Compound; Space group; experiment; Theory; Remark; Static dielectric constant ε_0
Ruddlesden–Popper Ta2SrLi2O7; Cmcm, #63; static permittivity 24.2 (powder, microwave dielectric measurement); r²SCAN; -; 48
In2Cr3F8; P-1; -; r2SCAN+U+rVV10 and HSE06; -; 7
monoclinic calcium palladium oxide Ca2Pd3O8; C2/m, #12; -; r²SCAN; -; 11
rhombohedral strontium lanthanum zirconium oxide SrLa2ZrO6; R3, #146; -; r²SCAN; -; 19
monoclinic ZnCa2PN; P21/m, #11; -; r²SCAN; -; 16
orthorhombic DyAsTe; Pnma, #62; -; r²SCAN; -; 25
tetragonal strontium magnesium molybdate; I4/m, #87; -; r²SCAN; -; 23
orthorhombic NiGeS; Pca21, #29; -; r²SCAN; -; 34
monoclinic calcium zirconium vanadium oxide Ca2ZrVO6; P21/c, #14; -; r2SCAN+U and HSE06; -; 62
Pr3Si2O8Cl; C2/c; -; r²SCAN; -; 12
orthorhombic cesium platinum uranium sulfide Cs2Pt3US6; Fmmm, #69; -; r2SCAN+rVV10 and PBEsol+U; -; 12
rhombohedral barium scandium iridium oxide Ba3ScIrO6; R-3c, #167; -; r²SCAN; -; 15
kieserite-type CoSeO4·H2O; -; -; r2SCAN+U and HSE06; -; 6
garnet-type Y2Sr3Ge3O12; -; -; r²SCAN; -; 10
Mg2Si5N8; Cc; -; r²SCAN; -; 9
Ag2O3; Fdd2; -; r²SCAN; -; 13
α-nickel pyrophosphate; -; -; r2SCAN+U and HSE06; -; 7
monoclinic potassium dysprosium chloride KDy2Cl7; P21/c, #14; -; r2SCAN and r2SCAN+rVV10; -; 7
Mg(NO3)2·2H2O; P21/c; -; r2SCAN and r2SCAN+rVV10; -; 5
cubic silver tetracyanoborate; P-43m, #215; -; r²SCAN; -; 3
α-beryllium nitride; -; -; r²SCAN; -; 11
triclinic C16H12Ag2N8; P-1, #2; -; r2SCAN and r2SCAN+rVV10; -; 4
Sm(HCO2)3; R3m; -; r²SCAN; -; 7
orthorhombic zinc indium tantalum nitride Zn2InTaN4; Pmn21, #31; -; r²SCAN; -; 12
cubic intermetallic MgZrIrIn; F-43m, #216; -; r²SCAN; -; 36
orthorhombic magnesium hafnium nitride MgHfN2; Pnma, #62; -; r²SCAN; -; 19
Sr3(BO3)2; Pnnm; -; r²SCAN; -; 8
trigonal calcium indium aluminum fluoride CaInAlF6; P312, #149; -; r²SCAN; -; 13
popovite (Cu5O10As2); -; -; r2SCAN and HSE06; -; 9
orthorhombic barium indium phosphide Ba3In2P4; Pnnm, #58; -; r2SCAN and r2SCAN+rVV10; -; 16
tetragonal copper nickel rhodium fluoride CuNiRhF6; P42nm, #102; -; PBEsol+U; -; 7
cubic ZrGeF6; Fm-3m, #225; -; r²SCAN; has imaginary modes; 37